r2SCAN+rVV10 gives VSbP in Cm a volume of 19 Å^3/atom. DFT-r2SCAN predicts that NiTi2V2N3 in P2_1/m has a volume of 10 Å^3/atom. DFT-HSE06 predicts that MgB2O4 in I422 has a calculated energy band gap of 7.6 eV. DFT-HSE06 gives ordered TlSn0.5Ge0.5Te2 in I-42m a calculated energy band gap of 0.0 eV. r2SCAN+U predicts that Ni3TiO5 in P6_3/mmc has a crystallographic density D_x of 4.97 g/cm^3 and an E_compound − E_competing phases of 341 meV/atom. PET-MAD, harmonic, on a structure that the potential relaxed and DFT didn't gives Mo5Si2 in C2/c a MLIP-predicted lowest ω_opt(Γ) (< 0 if imaginary) of 28 cm-1, an ω_max(Γ) (MLIP, no LO-TO splitting) of 458 cm-1, a lowest phonon frequency at cell-doubling wavevectors from a machine-learning potential (negative if imaginary) of 14 cm-1, a most negative phonon frequency (MLIP, 0 if no imaginary modes) of 0 cm-1, a phonon ω_max (MLIP) of 458 cm-1 and an average phonon frequency from a machine-learning interatomic potential of 225 cm-1. DFT-r2SCAN predicts that Au3IrOF4 in P-1 has a largest site-resolved magnetic moment of 0.55 Bohr magnetons, a net magnetization of 0.02 T, a Fermi-level spin polarization magnitude of 40 % and a magnetic energy difference ΔE = E_other − E_FM (lowest-energy other order) of -5 meV per magnetic atom. DFT-r2SCAN predicts that TaB6 in P-3m1 has a volume of 8 Å^3/atom. r2SCAN+rVV10 gives TiAuZnSb in Cm a crystallographic density D_x of 9.45 g/cm^3, a cohesion energy of 3.60 eV atom⁻¹ and a D(E_F) of 0.505 per eV per atom. r2SCAN+rVV10 gives InMoO6 in P2 a crystallographic density D_x of 4.20 g/cm^3, an E_compound − E_competing phases of 79 meV/atom and a cohesion energy of 4.80 eV atom⁻¹. r2SCAN+rVV10 predicts that CdIn2GeAs4 in P-42m has a compression modulus of 61 GPa. DFT-r2SCAN predicts that Mo3BN5 in P-1 has a ΔE_f of -0.6 eV atom⁻¹. DFT-r2SCAN gives Mg3MnScN4 in Pmc2_1 a crystallographic density D_x of 3.58 g/cm^3, an E_compound − E_competing phases of 143 meV/atom, a cohesion energy of 4.52 eV atom⁻¹ and a D(E_F) of 0.08 per eV per atom. DFT-r2SCAN predicts that NiPd5 in P-6m2 has a modulus of rigidity of 57 GPa and a Young's modulus E of 153 GPa. DFT-HSE06 predicts that Na5Cd2InZr2O10 in C2/m has a calculated energy band gap of 4.1 eV. DFT-r2SCAN gives Ti12Cr12C5 in F-43m a largest site-resolved magnetic moment of 2.89 Bohr magnetons, a net magnetization of 0.40 T and a Fermi-level spin polarization magnitude of 4 %. DFT-r2SCAN gives CaZnSnN2 in R3m a volume of 15 Å^3/atom. DFT-r2SCAN predicts that Cr4Si in R-3m has a ΔE_f of -0.1 eV atom⁻¹. DFT-r2SCAN predicts that WMn3 in Cmcm (ISPIN = 1) has a volume of 12 Å^3/atom. r2SCANh predicts that BaTiS3 in Pnma has a calculated minimum direct energy gap of 0.94 eV, a calculated energy gap including spin-orbit interaction of 0.90 eV, a crystallographic density D_x of 3.96 g/cm^3 and an E_compound − E_competing phases of -12 meV/atom. Experimentally, BaTiS3 (hexagonal room-temperature phase, P63cm) has a band gap of 0.3 eV (300 K, scanning tunnelling spectroscopy). Experimentally, BaTiS3 (quasi-1D hexagonal, P63cm) has a band gap of 0.35 eV (polarised infrared transmission). r2SCAN+U+rVV10 predicts that CoHfSnO6 in P-1 has a crystallographic density D_x of 7.24 g/cm^3 and an E_compound − E_competing phases of 101 meV/atom. DFT-r2SCAN gives Zr2SiO6 in P2_1/c a calculated minimum direct energy gap of 4.55 eV. DFT-r2SCAN predicts that Au2Ga2SiO4 in P3 has a volume of 14 Å^3/atom. r2SCAN0 predicts that BeF2 in C2/c has a magnetization M of 0.0 μB per atom.